First-principles data

PaF5 in R32 by DFT-r2SCAN => E_f -3.9 eV atom⁻¹
rhombohedral V2RhSb3 in No. 167 by DFT-r2SCAN => E_f -0.3 eV atom⁻¹
monoclinic Na3ScBr6 in No. 14 by DFT-PBE => E_f -1.6 eV atom⁻¹
cubic ordered Cs0.5K0.5 in No. 225 by DFT-PBE => E_f 0.1 eV atom⁻¹
orthorhombic Mn2GeO4 in No. 63 by r2SCAN+U => E_f -2.0 eV atom⁻¹
monoclinic NaIO3 in No. 7 by r2SCAN+rVV10 => E_f -0.9 eV atom⁻¹; vs experiment: NaIO3 (Pnma): formation enthalpy = -481.8 kJ/mol, or -0.9987 eV/atom (298.15 K, National Bureau of Standards evaluation of thermochemical measurements)
orthorhombic AgPdF3 in No. 74 by DFT-r2SCAN => E_f -1.3 eV atom⁻¹
LiNiMnO4 in P2/m by r2SCAN+U => E_f -1.6 eV atom⁻¹
PbBeO3 in C2/m by DFT-r2SCAN => E_f -1.6 eV atom⁻¹
Na3TaS4 in P-421c by DFT-PBE => E_f -1.1 eV atom⁻¹
HoAgSe2 in R3m by DFT-r2SCAN => E_f -1.4 eV atom⁻¹
rhombohedral Y3O3(BO3) in No. 161 by DFT-HSE06 => E_f -3.4 eV atom⁻¹
tetragonal BiOF in No. 98 by DFT-HSE06 => E_f -1.6 eV atom⁻¹
Rb2Hf(BO3)2 in R-3m by DFT-r2SCAN => E_f -2.8 eV atom⁻¹
triclinic NiMn(OH)6 in No. 1 by r2SCAN+U+rVV10 => E_f -1.3 eV atom⁻¹
triclinic LiGaBO3 in No. 2 by DFT-HSE06 => E_f -2.2 eV atom⁻¹